## Ni4N (P-43m)
DFT-LDA results
density of states within about 0.2 eV of the Fermi energy: 0.866 states/eV per atom

## ordered In0.5Ga0.25Al0.25N (P3m1), +1.5% (11-20) biaxial strain
GGA-PBE results
out-of-plane strain normal to (11-20): -1.026 %

## L12 FePd3
vdW-DF results
remark: doubtful: it includes the strain energy of another functional's geometry
formation enthalpy: -0.10 eV atom⁻¹
experiment: formation enthalpy -63.99 kJ/mol (high-temperature direct synthesis calorimetry)

## Hf3InN4 (Pm-3m)
GGA-PBE results
compression modulus: 225 GPa

## GaLu2Mg (Fm-3m)
GGA-PBEsol results
formation enthalpy: -0.30 eV atom⁻¹

## CuAl2-type AgIn2
GGA-PBE results
density of states within about 0.2 eV of the Fermi energy: 0.424 states/eV per atom

## O2Si (P6222), external pressure of 6 GPa
HSE06@PBE results
calculated band gap Eg: 7.60 eV
experiment: O2Si (quartz, P3121) at ambient pressure: band gap 9.0 eV (approximate)

## BiO6Pb2Sc (Fm-3m)
AM05 results
lowest optical-branch frequency at the BZ center (negative for an imaginary mode): -193.0 1/cm